DFT results

r²SCAN+rVV10 gives GaTi$_{2}$ (P6$_{3}$/mmc, no. 194) an a of 4.506 Å and a length of lattice vector c of 5.447 Å. Measurements on it find a = 4.51, c = 5.5 Å (B8_2).
PBE0 predicts that weissbergite (thallium antimony sulfide) has an a of 6.296 Å, a lattice parameter b of 6.608 Å, a length of lattice vector c of 11.883 Å, a lattice angle α of 101.38 deg, a β of 97.47 deg and a γ of 105.10 deg. When TlSbS2 (P-1) is measured, a = 6.123, b = 6.293, c = 11.838 Å (on the paper's own axes).
B3LYP predicts that tetragonal erbium phosphate has an a of 6.898 Å and a length of lattice vector c of 6.018 Å. Experiment gives it a = 6.851, c = 5.997 Å (diffraction).
r²SCAN+D3 gives tantalum pentachloride (C2/m, no. 12) an a of 18.381 Å, a lattice parameter b of 17.816 Å, a length of lattice vector c of 5.852 Å and a β of 90.56 deg.
SCAN predicts that monoclinic potassium chlorate has an a of 4.613 Å, a lattice parameter b of 5.548 Å, a length of lattice vector c of 6.833 Å and a β of 107.71 deg. In the lab, it shows a = 4.657, b = 5.591, c = 7.099 Å (single crystal, single-crystal X-ray diffraction, on the paper's own axes).
r²SCAN+rVV10 gives BiCdO2Cl (P21/m) an a of 6.035 Å, a lattice parameter b of 4.132 Å, a length of lattice vector c of 7.586 Å and a β of 101.66 deg. When it is measured, a = 7.588, b = 4.14, c = 6.059 Å (293 K, powder X-ray diffraction, on the paper's own axes).
DFT-PBE predicts that calcium ferrite-type strontium indate has an a of 9.965 Å, a lattice parameter b of 3.317 Å and a length of lattice vector c of 11.649 Å. Experiment gives it a = 9.809, b = 3.265, c = 11.449 Å (diffraction, on the paper's own axes).
MS2 gives alpha-bismuth tantalate an a of 5.651 Å, a lattice parameter b of 11.754 Å and a length of lattice vector c of 4.969 Å. Measurements on it find a = 5.638, b = 11.773, c = 4.961 Å (diffraction, on the paper's own axes).
revPBE gives Al$_{3}$Pd$_{2}$Sm (P6/mmm, no. 191) an a of 5.478 Å and a length of lattice vector c of 4.254 Å. When Al3Pd2Sm (P6/mmm) is measured, a = 5.397, c = 4.199 Å (single crystal, 20 K, single-crystal neutron diffraction).
BLYP gives antifluorite magnesium stannide (Fm-3m, no. 225) an a of 6.883 Å. Measurements on it find a = 6.77 Å (fluorite type).
revPBE gives uranium tetraboride (P4/mbm, no. 127) an a of 7.066 Å and a length of lattice vector c of 3.976 Å. Experiment gives it a = 7.075, c = 3.979 Å (UB4 type, X-ray diffraction).
BLYP predicts that hcp Sc (P63/mmc) has an a of 3.341 Å and a length of lattice vector c of 5.169 Å. Measurements on it find a = 3.309, c = 5.273 Å (α).
DFT-PBEsol gives Sn$_{3}$Zr$_{5}$ (P6$_{3}$/mcm, no. 193) an a of 8.438 Å and a length of lattice vector c of 5.731 Å. Measurements on Sn3Zr5 (P63/mcm) find a = 8.46, c = 5.78 Å (D8_8 type, single crystal, X-ray diffraction).
BLYP gives omeiite (OsAs2) (Pnnm) an a of 5.542 Å, a lattice parameter b of 6.352 Å and a length of lattice vector c of 3.145 Å. As measured, it has a = 5.412, b = 6.19, c = 3.013 Å (on the paper's own axes).
r²SCAN-L gives AlTiNi$_{2}$ (Fm-3m, no. 225) an a of 5.866 Å. Experimentally, AlTiNi2 (Fm-3m) has a = 5.865 Å (L2_1).
DFT-PBE predicts that cubic Laves phase yttrium dialuminide has an a of 7.876 Å. Experimentally, YAl2 (Fd-3m) has a = 7.86 Å (MgCu2 type (C15)).
DFT-PBE predicts that CuLa$_{3}$O$_{2}$S$_{3}$ (Pnma, no. 62) has an a of 14.088 Å, a lattice parameter b of 3.944 Å and a length of lattice vector c of 12.582 Å. As measured, CuLa3O2S3 (Pnma) has a = 14.032, b = 3.934, c = 12.521 Å (diffraction, on the paper's own axes).
MS2 gives TlAsS2 (P21/c) an a of 6.171 Å, a lattice parameter b of 11.384 Å, a length of lattice vector c of 12.427 Å and a β of 104.63 deg.
PBE0 predicts that zinc-blende HgSe (F-43m) has an a of 6.174 Å. Measurements on it find a = 6.084 Å (zincblende, 298 K).
DFT-r2SCAN gives KF (Fm-3m) an a of 5.315 Å. Measurements on KF (Fm-3m) find a = 5.35 Å (single crystal).
revPBE predicts that Cd$_{12}$Ge$_{17}$B$_{8}$O$_{58}$ (P-4, no. 81) has an a of 15.285 Å and a length of lattice vector c of 4.812 Å. Measurements on Cd12Ge17B8O58 (P-4) find a = 14.928, c = 4.697 Å (293 K, diffraction).
rVV10 gives diamond cubic Si (Fd-3m) an a of 5.490 Å. Experimentally, it has a = 5.429 Å (diamond, 298 K).
PBE+D3 predicts that ZrSnS3 (Pnma) has an a of 9.146 Å, a lattice parameter b of 3.709 Å and a length of lattice vector c of 13.594 Å. In experiments on it, a = 9.188, b = 3.717, c = 13.839 Å (diffraction, on the paper's own axes).
DFT-PBE predicts that brucite (magnesium hydroxide) has an a of 3.192 Å and a length of lattice vector c of 4.831 Å. In the lab, it shows a = 3.147, c = 4.769 Å (brucite, 299 K, X-ray diffraction).